DFT results

compound  space group  case  method  remark  result  experimental value
Y3Ni2CuAl3  -  slab model of the (10-10) surface, film thickness ~12 Å, plane indexed on the ordered lattice, Sc replacing the outermost Y atoms  r2SCAN  -  workfunction 3.40 eV  -
ScZr12Al3  P4/mmm  neutral aluminum-on-zirconium antisite defect (Al_Zr) (site 2 of 5), 32-atom supercell, referenced to the pure elements  HSE06  doubtful: it includes the strain energy of another functional's geometry  energy of formation -0.81 eV  -
CaYCu2Ge2  P-3m1  (11-20) surface, 6.3 Å film  r²SCAN+SOC  -  N(E) within ~0.2 eV of EF 0.654 states/eV per atom  -
K4CdBi2  R-3m  (11-20) surface, thickness t = 6.1 Å  HSE06  -  surface energy 0.20 J m⁻²  -
RbKAg2Cl6  P-1  -  BEEF-vdW  -  bulk modulus 13 GPa  -
AuSn4Sb  C2/c  (001) surface, thickness t = 8.8 Å  r2SCAN  -  workfunction 4.19 eV  -
scheelite LuVO4  -  (101) surface, thickness t = 9.0 Å  r²SCAN+rVV10  -  ionization energy 6.44 eV  -
Ta3Mo2  R-3m  neutral tantalum vacancy (V_Ta) (next to 6 Mo and 8 Ta), simulation box of 35 atoms  r2SCAN  -  N(E) within ~0.4 eV of EF 0.822 states/eV per atom  -
CuAl2-type FeGe2  -  -  r2SCAN  -  N(E) within ~0.4 eV of EF 0.400 states/eV per atom; spin polarization around the Fermi energy -5.73 %; highest spin magnetic moment among all atomic sites 2.006 μB  ordered moment 1.2 μB (for Fe)
ScHf4N5  R-3m  -  PBEsol  -  N(E) within ~0.4 eV of EF 0.262 states/eV per atom  -
hP12-WB2  -  cobalt-on-tungsten substitution (Co_W), 1/16 substitution  HSE06  -  N(E) within ~0.4 eV of EF 0.220 states/eV per atom  -
In3Bi3Se3S5  P1  -  HSE06  -  theoretical energy band gap 0.00 eV  -
Zr5Ti3Co2Ag6  I4mm  -  r2SCAN  -  theoretical density 7.868 g/cm3; average nearest-neighbor distance 2.839 Å; a-axis lattice constant 4.271 Å; cell length c 31.59 Å; average nearest-neighbor distance around Ti (CN = 12) 2.923 Å; average nearest-neighbor distance around Zr (CN = 12) 2.966 Å  -
Ni9Si2Sb  P4/mmm  neutral antimony vacancy (V_Sb), 48-atom supercell, referenced to the pure elements  optB86b-vdW  doubtful: it includes the strain energy of another functional's geometry  energy of formation 1.79 eV  -
Sr2Pd  I4/mcm  (101) surface, thickness t = 7.6 Å  PBEsol  doubtful: the cell's symmetry or starting geometry may have kept it from a lower structure  surface energy 0.53 J m⁻²  -
hexagonal LiO  P63/mmc  Pb substituting for Li (site 1 of 2), 1 in 36  WC  -  total spin moment ms of the cell 1 μB; highest spin magnetic moment among all atomic sites 0.087 μB  -